Simulation summary

AgCoCuSn in Pmmm, no. 47 / r2SCAN / average volume per atom 14.8 Å3/atom
monoclinic TaTe<sub>2</sub> in C2/m, no. 12, 4.5 GPa / r2SCAN+D3(BJ) / average volume per atom 24.3 Å3/atom; vs experimental value: TaTe2 (C2/m) at ambient pressure: volume = 26.32 Å³/atom (diffraction)
ordered Cu<sub>2</sub>GeSe<sub>1.5</sub>S<sub>1.5</sub> in Pmm2, no. 25, Pmm2-ordered, unlike-pair fraction 56% / PBEsol / average volume per atom 19.7 Å3/atom
IrMoNi in P2<sub>1</sub>/m, no. 11 / r2SCAN+rVV10 / average volume per atom 13.3 Å3/atom
Co<sub>7</sub>Fe in Fm-3m, no. 225, under biaxial strain of +2% in the (001) plane / MEAM (force field) / average volume per atom 11.4 Å3/atom
Cs4KCuO2Se in P4/mmm / PBEsol / average volume per atom 33.4 Å3/atom
Rh3ReAs4 in Pm, +1% biaxial strain in the (001) plane / r2SCAN / average volume per atom 15.8 Å3/atom
H<sub>7</sub>SrTa in P2<sub>1</sub>/m, no. 11, 3 GPa / HSE06 / average volume per atom 9.4 Å3/atom
MgHCl in P63/mmc / PBEsol / average volume per atom 19.6 Å3/atom
FeLuMn<sub>6</sub>O<sub>12</sub> in C2/m, no. 12 / PBE+U / average volume per atom 10.5 Å3/atom
Li<sub>2</sub>LuNaP<sub>2</sub> in P-3m1, no. 164 / r2SCANh / average volume per atom 17.1 Å3/atom
cubic BaFeO<sub>3</sub> / PBEsol / average volume per atom 11.8 Å3/atom; vs experimental value: BaFeO3 (R3m): volume = 13.08 Å³/atom (293 K, diffraction)
CoNi<sub>4</sub>PdPt<sub>2</sub>Si<sub>4</sub> in Amm2, no. 38, under biaxial strain of +0.5% in the (001) plane / PBEsol / average volume per atom 12.2 Å3/atom
Y3Sc2SiTe5 in C2/m / r2SCAN / average volume per atom 29.7 Å3/atom
GeSi<sub>4</sub>Sn in P3m1, no. 156 / LDA / average volume per atom 21.9 Å3/atom
Hf<sub>3</sub>PtSe<sub>8</sub> in P1, no. 1, ordered P1 structure / PET-OMAD-S+D3(BJ) (machine-learned potential) / average volume per atom 21.6 Å3/atom